We ran r²SCAN+rVV10 on Pb₄S₂SeTe (Pm) (+2.25% (100) biaxial strain) (remark: doubtful: the gap is so narrow that the bands may be inverted) and found that its average electron effective mass is 0.40 m₀.

When CuZr (Cm) is calculated with DFT-PBE, the V/N is 18 A^3/atom.

We ran PET-OMAD-S (machine-learned potential) on Ge₂Sb₂Te₅ (GST-225) (P1) (P1 configuration, 56% heteroatomic pairs) and found that its heat of formation is -0.1 eV atom⁻¹. Experiment gives Ge2Sb2Te5 (layered tetradymite-like, P-3m1) a formation enthalpy of -96.16 kJ/mol (298 K, silver-saturated, extrapolated from 455-505 K, EMF of galvanic cells).

When Li₂CoCuO₄ (I-4m2) is calculated with PET-OMat-S (machine-learned potential), the Hill-averaged shear modulus GH is 73.91 GPa, the Hill Young's modulus EH is 182.4 GPa, the elastic stiffness c11 is 213.5 GPa, the elastic stiffness c12 is 86.55 GPa, the elastic stiffness c13 is 72.46 GPa and the elastic stiffness c33 is 154.7 GPa.

When In2HN (R3m) (on the lattice of Li2HN) is calculated with r²SCAN+rVV10, the N(E) within ~0.2 eV of EF is 0.146 states/eV per atom.

When Hg₂Zn₃SeTe₄ (Imm2) (+1.5% (001) biaxial strain) is calculated with DFT (LDA), the distance from zinc to the furthest atom in its first coordination sphere is 2.624 Å and the strain perpendicular to the (001) plane is -1.983 %.

We ran DFT-PBE on Al₃PAs₂ (Cc) (remark: doubtful: it includes the strain energy of another functional's geometry) and found that its ΔE relative to the Imm2 configuration is -0.479 meV atom⁻¹.

When zinc-blende gallium(III) phosphide is calculated with DFT (r2SCAN), the V/N is 21 A^3/atom. As measured, it has a volume of 20.24 Å³/atom (diffraction).

We ran DFT (r2SCAN) on 2H-zinc(II) sulfide and found that its melting temperature is 1831 K. Experimentally, ZnS (wurtzite, P63mc) has a melting point of 1830 °C.

When PbLaFe₂O₆ (R32) is calculated with revTPSS, the net magnetic moment μ is 0.7 μB/atom.

When La₄Mn₃FeSi₄ (I-42m) is calculated with PW91, the N(E) within ~0.4 eV of EF is 0.904 states/eV per atom, the DOS spin polarization near EF is -40.45 % and the largest atomic spin magnetic moment is 2.156 μB.

We ran DFT-PBE on Pb₂TiSnO₆ (Pmm2) (uniaxially strained by +0.5% along [100]) and found that its V/N is 14 A^3/atom.

When ScTaO₄ (scandium tantalate) (I-4m2) is calculated with WC, the hole effective mass (harmonic mean over directions) is 1.767 m₀.

We ran DFT-PBEsol on MgAl₂SnO₆ (R32) (under 12 GPa pressure) and found that its hole effective mass (harmonic mean over directions) is 0.682 m₀.

We ran DFT (LDA) on Cu3AsSe4 (I-42m) (at 3 GPa) and found that its V/N is 20 A^3/atom.

We ran PET-MAD-S 1.6 (machine-learned potential) on GeSiO₄ (P-42₁m) (uniaxially strained by +0.5% along [001]) and found that its energy difference ΔE with respect to the unstrained lattice is 0.346 meV atom⁻¹ and its uniaxial normal stress (compression negative) is 2.578 GPa.

When AgCoO₂ (silver cobalt oxide) (R-3m) (+3% shear, axes [0001] and [11-20]) is calculated with DFT-PBEsol (remark: without LO-TO splitting), the maximum zone-center phonon frequency (no LO-TO splitting) is 625 cm-1.

We ran DFT-PBEsol on rock-salt niobium mononitride and found that its V/N is 11 A^3/atom. Experimentally, it has a volume of 10.50 Å³/atom (diffraction).

We ran DFT (r2SCAN) on InAl2N3 (P63mc) (+1.12% shear strain between [1-100] and [0001]) and found that its calculated lowest direct band-gap energy E_dir is 1.718 eV.

When rock-salt vanadium monocarbide is calculated with DFT (LDA), the V/N is 9 A^3/atom. In the lab, it shows a volume of 9.14 Å³/atom (diffraction).

When CaNb2O6 (Pbcn) (+1.5% biaxial strain in the (001) plane) is calculated with DFT (LDA) (remark: doubtful), the average electron effective mass is 8.36 m₀.

When AlB₃As₄ (Imm2) is calculated with DFT (LDA) (remark: doubtful), the N(E) within ~0.2 eV of EF is 0.053 states/eV per atom.

We ran DFT-PBEsol on R8 silicon (+0.5% (0001) biaxial strain) and found that its lattice parameter a is 9.415 Å, its c lattice constant is 5.588 Å, its D_calc is 2.609 g/cc, its average nearest-neighbor distance ⟨dNN⟩ is 2.364 Å, its minimum first-shell coordination distance d_min of Si is 2.363 Å and its distance from silicon to the furthest atom in its first coordination sphere is 2.421 Å. When unstrained Si (diamond, Fd-3m) is measured, the density is 2.34 g/cm³ (theoretical (fully dense)).

When LiCa₃MgB₃N₆ (R-3m) (+2.4% (0001) biaxial strain) is calculated with SevenNet-l3i5+D3(BJ) (machine-learned potential), the V/N is 12 A^3/atom.